Simulation summary

With r2SCAN+rVV10, we obtain for rocksalt GaN co-doped with 2.08% Zn on the cation sublattice and 2.08% O on the anion sublattice (fully relaxed, single Ga47ZnN47O SQS) (remark: not checked against measurements) an a lattice parameter of 4.212 angstrom.
With RPBE, we obtain for hcp Ru (P63/mmc, #194) a unit-cell parameter a of 2.734 angstrom and a lattice parameter c of 4.312 angstrom. In the lab, it shows a = 2.704, c = 4.282 Å (hcp, 298 K).
Calculations on a (111) superlattice of perovskite SrTiO3 and CaHfO3 (1 and 1 cation planes in turn, stress-free, space group Pc, pseudocubic axes a ≤ b ≤ c) with DFT (PBEsol) (remark: not checked against measurements) yield a unit cell parameter a of 3.930 angstrom, a unit-cell edge length b of 3.944 angstrom, a lattice parameter c of 3.944 angstrom, a V per formula unit of 61.13 Å³, a mean angle subtended at a shared anion by adjacent octahedral cations of 155.3 deg and a max(abs(α − 90°), abs(β − 90°), abs(γ − 90°)) of 0.7 deg.
With r2SCAN+rVV10, we obtain for polar orthorhombic (Pca21) ZrO2 with Zn on 3.12% of the cation sites and compensating vacancies on 1.56% of the O sites ((111)-oriented film at -2% biaxial strain, single Zr31ZnO63 special quasirandom structure) (remark: not checked against measurements) an a lattice parameter of 5.222 angstrom, a cell parameter b of 5.028 angstrom and a lattice constant c of 5.061 angstrom.
Calculations on YAu2Si2 (I4/mmm, #139) with DFT (r2SCAN) yield a unit-cell parameter a of 4.250 angstrom and a lattice parameter c of 10.171 angstrom. As measured, YAu2Si2 (I4/mmm) has a = 4.23, c = 10.18 Å (ThCr2Si2 type, X-ray powder diffraction).
Calculations on TiAl3-type HfGa3 with DFT (r2SCAN) yield a unit-cell parameter a of 3.858 angstrom and a lattice parameter c of 9.023 angstrom. Experiment gives it a = 3.881, c = 9.032 Å (diffraction).
With DFT (r2SCAN), we obtain for wurtzite GaN doped with Sc (50% of all cation sites), with the dopants filling adjacent c-planes in sequence (unstrained Ga24Sc24N48 supercell) an a lattice parameter of 3.342 angstrom and a lattice constant c of 5.323 angstrom.
With DFT-LDA, we obtain for Mg and Ti co-doped wurtzite GaN (8.33% and 8.33% of cation sites, respectively) ((0001)-oriented film at +2% biaxial strain, single Ga40Mg4Ti4N48 special quasirandom structure) (remark: not checked against measurements) an a lattice parameter of 3.243 angstrom and a lattice constant c of 5.071 angstrom.
With r2SCAN+rVV10, we obtain for Ga and Lu co-doped wurtzite AlN (8.33% and 8.33% of cation sites, respectively) (fully relaxed, single Al40Ga4Lu4N48 SQS) (remark: not checked against measurements) an a lattice parameter of 3.159 angstrom and a lattice constant c of 5.039 angstrom.
With DFT (PBEsol), we obtain for rock salt AlN with Sc on 29.2% of the cation sites (stress-free, one quasi-random Al34Sc14N48 cell) an a lattice parameter of 4.191 angstrom.
Calculations on Hf5Sn3 (P63/mcm, #193) with DFT (r2SCAN) yield a unit-cell parameter a of 8.406 angstrom and a lattice parameter c of 5.707 angstrom. Measurements on it find a = 8.39 Å (Mn5Si3 type).
Calculations on Zn and Hf co-doped wurtzite AlN (16.7% and 16.7% of cation sites, respectively) ((0001)-oriented film at -2% biaxial strain, single Al32Zn8Hf8N48 special quasirandom structure) with DFT (r2SCAN) (remark: not checked against measurements) yield an a lattice parameter of 3.154 angstrom and a lattice constant c of 5.154 angstrom.
With DFT (r2SCAN), we obtain for Chevrel-phase YMo6S8 (R-3) a unit-cell parameter a referred to hexagonal axes of 9.143 angstrom and a lattice parameter c (hexagonal setting) of 11.319 angstrom.
With DFT (r2SCAN), we obtain for Sc-doped layered hexagonal AlN (50% of cation sites, layers held flat) (in-plane lattice fixed to that of wurtzite (0001) at -1% biaxial strain, one Al24Sc24N48 special quasirandom structure) (remark: not checked against measurements) an a lattice parameter of 3.343 angstrom and a lattice constant c of 4.525 angstrom.
Calculations on wurtzite AlN with Ti on 4.17% of the cation sites and C on 4.17% of the anion sites (stress-free, one quasi-random Al46Ti2C2N46 cell) with r2SCAN+rVV10 (remark: not checked against measurements) yield an a lattice parameter of 3.122 angstrom and a lattice constant c of 4.972 angstrom.
Calculations on layered hexagonal (held flat) Al0.83Sc0.17N with In on 16.7% of the cation sites (stress-free, one quasi-random Al32Sc8In8N48 cell) with DFT (PBEsol) (remark: not checked against measurements) yield an a lattice parameter of 3.436 angstrom and a lattice constant c of 4.374 angstrom.
Calculations on Al- and Ta-codoped o-ZrO2 (Pca2₁), Al at 6.25% and Ta at 6.25% of the cation sublattice (fully relaxed, single Zr28Al2Ta2O64 SQS) with DFT-LDA (remark: not checked against measurements) yield an a lattice parameter of 5.208 angstrom, a cell parameter b of 4.977 angstrom and a lattice constant c of 5.005 angstrom.
Calculations on an anatase TiO2/ZrO2 (001) superlattice (3 and 1 cation planes in turn, stress-free, space group C2, the ideal anatase cell's axes a ≤ b) with DFT (PBEsol) (remark: not checked against measurements) yield a unit cell parameter a of 3.835 angstrom, a unit-cell edge length b of 3.835 angstrom, a lattice parameter c of 9.826 angstrom, a V per formula unit of 36.12 Å³ and a max(abs(α − 90°), abs(β − 90°), abs(γ − 90°)) of 0.1 deg.
With RPBE, we obtain for Si (Fd-3m, #227) (at a constant hydrostatic tensile stress of 2 GPa) a unit-cell parameter a of 5.543 angstrom.
With DFT (PBEsol), we obtain for zinc blende ZnO doped with 25% Mg on the cation sites (fully relaxed, single Zn36Mg12O48 SQS) (remark: not checked against measurements) an a lattice parameter of 4.551 angstrom.
Calculations on γ′-Cu3Al (a < b setting) with DFT (r2SCAN) yield a unit-cell parameter a of 4.1873 angstrom, a cell parameter along the b axis of 5.1386 angstrom and a lattice parameter c of 4.4771 angstrom.
With DFT (r2SCAN), we obtain for polar orthorhombic (Pca21) Hf0.5Zr0.5O2 with Er on 18.8% of the cation sites and compensating vacancies on 4.69% of the O sites (fully relaxed, single Hf13Zr13Er6O61 SQS) (remark: not checked against measurements; the polar phase is strongly distorted; a more distorted form of the stress-free polar phase is lower) an a lattice parameter of 5.253 angstrom, a cell parameter b of 5.128 angstrom and a lattice constant c of 5.136 angstrom.
Calculations on wurtzite-structure AlN with 16.7% of its cation sites occupied by Y ((0001)-oriented film at 0% biaxial strain, single Al40Y8N48 special quasirandom structure) with DFT-LDA (remark: not checked against measurements) yield an a lattice parameter of 3.206 angstrom and a lattice constant c of 5.030 angstrom.
Calculations on layered hexagonal (held flat) Al0.67Sc0.33N with Y on 8.33% of the cation sites (stress-free, one quasi-random Al28Sc16Y4N48 cell) with r2SCAN+rVV10 (remark: not checked against measurements) yield an a lattice parameter of 3.487 angstrom and a lattice constant c of 4.376 angstrom.